Computed values

compound	symmetry	case	measured	theory	remark	result
NiFe2	Fm-3m	-	-	PET-OMat-S (machine-learned potential)	-	GH 1.07 GPa; isotropic Young's modulus in the Voigt–Reuss–Hill (VRH) scheme 3.19 GPa; second-order elastic constant C11 124.6 GPa; second-order elastic constant C12 119.3 GPa; second-order elastic constant C44 0.51 GPa
SnGe3Te4	Cm	-1.5% biaxial strain in the (001) plane	-	r2SCAN meta-GGA	-	maximum distance from Ge to its first-shell neighbors 3.307 Å
SrTeO3	P2_1/m	-	SrTeO3 (C2): volume 17.89 Å³/atom (295 K, diffraction)	SevenNet-l3i5 (machine-learned potential)	-	volume 17 Å^3/atom
HfS2	P6_3mc	-	-	MACE-MPA-0+D3(BJ) (machine-learned potential)	-	volume 22 Å^3/atom
Sc3CoC4	Immm	-1% biaxial strain in the (001) plane	-	DFT (PBE)	-	maximum distance from Co to its first-shell neighbors 2.057 Å; relative change in the (001) interplanar spacing 0.555 %
SnHfSr2O6	I4/m	-	-	PBE0	-	calculated electronic band gap 6.7 eV
Ni4GeSi3	R3	-	-	WC	-	density of states within about 0.2 eV of the Fermi energy 0.334 states/eV per atom
MoCr2ZrN4	P3m1	-	-	PET-OMat-S (machine-learned potential)	not the ground state	second-order elastic constant C44 202.0 GPa; VRH Poisson's ratio 0.231; aggregate compressional wave velocity VP 7.738 km s⁻¹; S-wave velocity of the polycrystalline material 4.578 km s⁻¹; Debye temperature (elastic) 701.9 K
Ga4P2AsSb	Amm2	on the lattice of In4P2AsSb	-	DFT (PBE)	-	incompressibility 17 GPa
Cd3CoSe2S2	Amm2	spins ferromagnetic	-	DFT (PBE)	-	calculated electronic band gap 0.3 eV
wurtzite GaAs	P63mc	+1.5% biaxial strain in the (0001) plane, other dimensions held	-	RPBE	-	lowest Γ-point phonon frequency excluding acoustic modes (imaginary reported as negative) 54.47 cm^-1
SnSiO4	Cmmm	-	-	DFT (PBE)	-	calculated electronic band gap 2.1 eV
GeSi2O6	C2	-	-	PET-OMat-S (machine-learned potential)	-	volume 14 Å^3/atom
Zn2MgO3	P3m1	-4.5% biaxial strain in the (10-10) plane	-	DFT (PBE)	-	volume 12 Å^3/atom
W4SSe7	Cm	+1.5% uniaxial strain along [100]	-	r²SCAN+rVV10	-	calculated minimum vertical band gap 1.427 eV
Al4PSb3	P-4m2	+4.5% shear strain between [001] and [110]	-	PET-MAD-S 1.6 (machine-learned potential)	-	strain-induced change in total energy 6.900 meV atom⁻¹; τ_shear 1.844 GPa
AlV6P	Pm-3	-	-	DFT-LDA	doubtful: it includes the strain energy of another functional's geometry	ΔHf -0.4 eV/atom
FeLi2O3	Cmc2_1	-	-	DFT (PBEsol)	-	ΔHf -1.7 eV/atom
double perovskite ReSr2LiO6	Fm-3m	-	-	DFT (PBE)	-	volume 12 Å^3/atom
MgCdHg3ZnTe6	P1	+3.6% uniaxial strain along [010]	-	r2SCAN meta-GGA	-	volume 34 Å^3/atom
RuCrAs2	Pmc2_1	-	-	DFT (PBEsol)	-	maximum spin magnetic moment on a single atom 2.091 Bohr magnetons
NbLi2Se2	P-4m2	P-4m2 order with 33% unlike pairs	-	MS2	doubtful: it includes the strain energy of another functional's geometry	relative energy taking the P-4m2 atomic ordering with 67% unlike-species pairs as zero 26.32 meV atom⁻¹
GeSi5	P3m1	-	-	PET-OMat-S (machine-learned potential)	-	lowest Γ-point phonon frequency excluding acoustic modes (imaginary reported as negative) 87.42 cm^-1
rock salt NbC	Fm-3m	-	zone-centre TO phonon 17 THz (zone-centre optical mode, TO and LO not distinguished)	DFT (PBEsol)	without LO-TO splitting	ω_max(Γ) 542 cm^-1